Computed values

At the r2SCAN+rVV10 level, Cu<sub>6</sub>InP<sub>3</sub> in Pmm2, #25 shows a volume of 15.2 Å³/atom.
According to r2SCAN, VCrAl in P-3m1, #164 has a volume of 14.2 Å³/atom.
According to r2SCAN+rVV10, CuMgAlTe3 in Cc has a volume of 29.1 Å³/atom.
According to r2SCAN+U, ZnVO<sub>3</sub> in C2/c, #15 has a volume of 10.8 Å³/atom.
At the r2SCAN level, Be<sub>2</sub>SiO<sub>2</sub>NF in P2<sub>1</sub>/m, #11 shows a volume of 9.0 Å³/atom.
At the r2SCAN+rVV10 level, FeBSe3 in C2/m shows a volume of 18.3 Å³/atom.
At the r2SCAN level, V<sub>9</sub>Cr<sub>3</sub>Cu<sub>3</sub>Ga<sub>4</sub>SiC<sub>4</sub> in R3, #146 (spin-restricted) shows a volume of 11.4 Å³/atom.
According to r2SCAN+rVV10, AuSbTe<sub>3</sub> in P6<sub>3</sub>/mmc, #194 has a volume of 31.1 Å³/atom.
At the r2SCAN+rVV10 level, V<sub>2</sub>Bi in I4/mmm, #139 shows a volume of 20.1 Å³/atom.
According to r2SCAN+rVV10, Cu<sub>3</sub>InAlBi<sub>3</sub> in P1, #1 has a volume of 22.5 Å³/atom.
At the HSE06 level, Be<sub>4</sub>Ni<sub>3</sub>Al<sub>5</sub>O<sub>16</sub> in P1, #1 shows a volume of 8.3 Å³/atom.
At the PBEsol level, LiZr10CoPd10Pb10 in C222 shows a volume of 20.7 Å³/atom.
According to r2SCAN+rVV10, MgZrSnO4 in P21/c has a volume of 13.5 Å³/atom.
At the r2SCAN+rVV10 level, Bi<sub>2</sub>IrVTe<sub>6</sub> in Pmn2<sub>1</sub>, #31 shows a volume of 29.0 Å³/atom.
At the r2SCAN level, Pd3Tl in P63/mmc shows a volume of 16.6 Å³/atom. When Pd3Tl (I4/mmm) is measured, the volume is 16.11 Å³/atom (diffraction).
According to r2SCAN, LaCo<sub>2</sub> in I4<sub>1</sub>/amd, #141 has a volume of 19.5 Å³/atom.
At the r2SCAN+U+rVV10 level, FeTiSnO<sub>6</sub> in P-42<sub>1</sub>m, #113 shows a volume of 10.8 Å³/atom.
At the r2SCAN+rVV10 level, NaZnBi in P4/nmm, #129 shows a volume of 25.3 Å³/atom.
According to r2SCAN+rVV10, ZnFeAl2Te6 in R-3m has a volume of 28.4 Å³/atom.
At the r2SCAN level, TiGe<sub>2</sub>N<sub>4</sub> in Fd-3m, #227 shows a volume of 10.3 Å³/atom.
At the r2SCAN level, V<sub>5</sub>B<sub>4</sub> in I4/mmm, #139 shows a volume of 9.7 Å³/atom.
According to r2SCAN, SrNiC in C2/m, #12 has a volume of 17.0 Å³/atom.
According to r2SCAN, Cs<sub>2</sub>Se<sub>2</sub>O<sub>7</sub> in C2/c, #15 has a volume of 20.6 Å³/atom.
At the r2SCAN level, BeGa<sub>2</sub>GeN<sub>4</sub> in I-4, #82 shows a volume of 10.2 Å³/atom.